First-principles data

orthorhombic Pb2ZrTiO6 (lead zirconium titanium oxide) in Pmm2 / DFT (PBEsol) (remark: doubtful) / electron effective mass m*: 1.01 m_e
orthorhombic Ta3WS8 (tantalum tungsten sulfide) in Cmmm / PET-OMAD-S (machine-learned potential) (remark: without LO-TO splitting) / highest Γ-point phonon frequency: 460 cm⁻¹
cubic EuTe (europium telluride) in Fm-3m / RPBE+U / maximum local spin moment: 6.867 μ_B [expt.: ordered moment 6.94 μB (NaCl type, for Eu, extrapolated to 0 K)]
trigonal Al3P2As in P3m1 / MS2 / hole conductivity effective mass (directional harmonic mean): 0.355 m_e
monoclinic Ca2NiB2O6 in P21/c / PBE+U / computed k-mesh bandgap (can be wider than the actual bandgap, values under 0.1 eV given as 0): 4.08 eV
hexagonal NbW2MoSe8 (niobium tungsten molybdenum selenide) in P-6m2, (0001) in-plane biaxial strain of -4.5% / PBE+D3(BJ) / average volume per atom: 18.7 Å^3/atom
hexagonal Rh-Cu compound RhCu in P-6m2, (0001) in-plane biaxial strain of +1% / SCAN (remark: doubtful) / magnetic moment per atom: 0.24 Bohr magnetons per atom
monoclinic BeZn3Te4 (beryllium zinc telluride) in Cm, +2% strain applied along the [001] axis / DFT (PBE) / computed E_gap: 1.48 eV
monoclinic HfSnGeSiO8 in P2 / HSE06 hybrid DFT / computed lowest direct bandgap: 4.194 eV
trigonal Mg3Zn3S5Te in P3m1 / PET-OMAD-S (machine-learned potential) / elastic stiffness constant C44: 16.51 GPa / Poisson's ratio (Voigt–Reuss–Hill average): 0.343 / polycrystalline P-wave velocity: 4.989 km s⁻¹ / polycrystalline shear wave velocity: 2.442 km s⁻¹ / elastic Debye temperature θD: 289.9 K
cubic Fe-Co-Pd compound FeCoPd2 in F-43m / r2SCAN meta-GGA / average volume per atom: 13.6 Å^3/atom
monoclinic Mg2Cd2P2BrCl in C2 / DFT (PBE) (remark: doubtful) / electron effective mass m*: 0.23 m_e
monoclinic Mo4S5Se3 in Pm, Pm-ordered, unlike-pair fraction 50% / SevenNet-l3i5+D3(BJ) (machine-learned potential) / formation enthalpy: -0.88 eV per atom
orthorhombic ZrGe2SiO8 in Cmmm, (001) in-plane biaxial strain of +1.6% / GLLB-SC / computed E_gap: 4.29 eV
hexagonal Hf2Co12P7 (hafnium cobalt phosphide) in P-6 / SevenNet-0 (machine-learned potential) / elastic stiffness constant C44: 68.16 GPa / Poisson's ratio (Voigt–Reuss–Hill average): 0.378 / polycrystalline P-wave velocity: 5.836 km s⁻¹ / polycrystalline shear wave velocity: 2.584 km s⁻¹ / elastic Debye temperature θD: 383.7 K
monoclinic LaLuO3 (lanthanum lutetium oxide) in C2/m, +1% strain applied along the [100] axis / DFT (PBEsol) / average volume per atom: 14.4 Å^3/atom
monoclinic AgAlSeTe in Cc, (001) in-plane biaxial strain of -3.6% / DFT (PBE) / cell parameter a: 8.478 Å / cell length b: 8.483 Å / unit-cell parameter c: 7.344 Å / density: 5.155 g/cc / nearest-neighbor distance averaged over all atoms: 2.534 Å / minimum first-shell distance around Ag: 2.648 Å
ScInO3 in R32 / MACE-MPA-0 (machine-learned potential) / average volume per atom: 12.6 Å^3/atom
orthorhombic LiBiI4 (lithium bismuth iodide) in Imma, (001) in-plane biaxial strain of +1% / HSE06@PBE / computed lowest direct bandgap: 2.616 eV
rhombohedral InF3 (indium fluoride) in R-3c / optB88-vdW / Voigt–Reuss–Hill shear modulus: 22.94 GPa / Young's modulus (Voigt–Reuss–Hill average): 60.28 GPa / elastic stiffness constant C11: 79.71 GPa / elastic stiffness constant C12: 30.97 GPa / elastic stiffness constant C13: 46.38 GPa
tetragonal CaSrTi2O6 (calcium strontium titanium oxide) in P4mm / DFT (PBE) (remark: doubtful) / electron effective mass m*: 0.66 m_e
NaNbO2 in P63/mmc / MACE-MPA-0 (machine-learned potential) / relative energy E_rel (reference: P3m1 structure): -426.5 meV/atom
cubic BaTiO3 in Pm-3m / DFT-LDA / Poisson's ratio (Voigt–Reuss–Hill average): 0.235 / polycrystalline P-wave velocity: 7.579 km s⁻¹ / polycrystalline shear wave velocity: 4.459 km s⁻¹ / elastic Debye temperature θD: 636.6 K [expt.: BaTiO3 (P4mm): Poisson's ratio 0.31 (ceramic, density 5.5 g/cm3), longitudinal speed of sound 5.65 km/s (293 K, sample density 5.5 g/cm3), transverse speed of sound 3160 m/s, or 3.16 km/s (298 K, poled ceramic, constant D (piezoelectrically stiffened))]
rock-salt AgCl / DFT-LDA (remark: without LO-TO splitting) / highest Γ-point phonon frequency: 143 cm⁻¹ [expt.: highest zone-centre phonon 119 cm⁻¹ (25 K, far-infrared reflection)]
cubic BaZrO3 in Pm-3m, (111) in-plane biaxial strain of +2% / DFT (PBE) / average volume per atom: 15.5 Å^3/atom [expt.: unstrained BaZrO3 (Pm-3m): volume 14.73 Å³/atom (diffraction)]
rhombohedral HfZrO4 (hafnium zirconium oxide) in R-3m / DFT (PBE) / computed lowest direct bandgap: 3.767 eV
monoclinic BaSrTi2O6 (barium strontium titanium oxide) in Cm, (010) in-plane biaxial strain of +0.8% / rigid-ion Morse (force field) (remark: doubtful) / strain-induced change in total energy: 1.716 meV/atom / mean in-plane normal stress in the tension-positive convention: 2.717 GPa
hexagonal Nd-Ni-Pd-Al compound NdNiPdAl3 in P63/mmc / DFT (PBEsol) / computed E_gap: 0.00 eV
Lu in P63/mmc / DFT (PBE) / average volume per atom: 28.9 Å^3/atom [expt.: volume 29.69 Å³/atom (diffraction)]
orthorhombic Ti-Ir-Co-Al compound TiIrCoAl in Pmmm / PET-OMat-S (machine-learned potential) / compression modulus: 188 GPa
tetragonal Cd2ZnSe3 (cadmium zinc selenide) in I-4m2 / PBE+D3(BJ) / computed E_gap: 0.68 eV [expt.: Cd2ZnSe3 (alloy, P63mc): band gap 1.99 eV (295 K, photoluminescence)]
hexagonal WMoS2Te2 in P-6m2, external pressure of 4 GPa / PBE+D3(BJ) / lowest optical phonon frequency at Γ (imaginary shown as negative): 41.05 cm⁻¹